DFT results

compound	space group	experiment	functional	remark	volume per atom [Å³/atom]
Ti2SiO6	#5	-	PET-OMAD-S (machine-learned potential)	-	17.6
WMoS2Se2	#6	-	r²SCAN+D3(BJ)	-	19.3
delta-gallium selenide	-	volume 24.41 Å³/atom (diffraction)	MACE-MPA-0+D3(BJ) (machine-learned potential)	-	24.7
corundum vanadium sesquioxide	-	volume 9.86 Å³/atom (diffraction)	SevenNet-l3i5 (machine-learned potential)	doubtful: it relaxed to a cell whose proportions differ from the given one's by over 8%	10.7